Computed values

Crystal; Symmetry; System; Method; Result; measured
Ni3Ti2ZrSi3; P3m1; -; hybrid DFT (HSE06); min. optical phonon freq. at Γ (imag. as negative) 122.9 1/cm; -
Mo3TeS8; R-3m; -; vdW-DF-cx; theoretical E_gap 0.00 eV; -
Al2Zn2La; P4/mmm; on the lattice of SrZn2Al2; DFT-LDA; DOS within ~0.2 eV of E_F 0.281 states/eV per atom; -
bronze-phase titania; -; +0.75% shear strain between [001] and [010]; HSE06+BSE; "binding energy of the lowest Q = 0 exciton 0.536 eV; first bright exciton energy E_X 4.031 eV; refractive index n at 589 nm with electron-hole interaction 2.455"; "TiO2 (P42/mnm): exciton binding 0.004 eV (by wavelength-modulated optical absorption, on a single crystal); unstrained TiO2 (anatase, I41/amd): refractive index 2.45"
Sn4SSe2Te; Cmmm; -; LDA+U; theoretical E_gap 0.00 eV; -
LiNaSeO4; I-4; -; AFQMC; E_coh per atom 3.886 eV/atom; -
PbGe2SSeTe; I4mm; on the lattice of Sn2PbSSeTe; PET-MAD-S 1.6 (machine-learned potential); min. optical phonon freq. at Γ (imag. as negative) -137.3 1/cm; -
MgZnS2; Pmc21; -; CHGNet 0.3.0 (machine-learned potential); cell volume per atom 21.7 Å3/atom; -